## Ti2SiGe (space group Pm, No. 6)
AM05 results
calculated VBM–CBM gap: 0.00 eV

## Zr2SSeTe2 (space group Pm, No. 6)
HSE06+D3(BJ) results
calculated VBM–CBM gap: 0.00 eV

## Cs2KAc3Te6 (space group C2/m, No. 12)
HSE results
calculated VBM–CBM gap: 2.58 eV

## Hg3SSe2 (space group P3m1, No. 156)
revM11 results
calculated VBM–CBM gap: 3.98 eV

## GeSi5 (space group P3m1, No. 156), at a pressure of 1 GPa
M11 results
calculated VBM–CBM gap: 5.06 eV

## Ag (space group Fm-3m, No. 225), +1% strain applied along the [110] axis
HSE results
calculated VBM–CBM gap: 0.00 eV
observed: unstrained Ag (Fm-3m): band gap = 0 eV (a metal, no gap)

## W3Ta2Mo7 (space group Immm, No. 71)
r²SCAN results
calculated VBM–CBM gap: 0.00 eV

## Sr4PbTe4Se (space group Cm, No. 8)
r²SCAN results
calculated VBM–CBM gap: 2.18 eV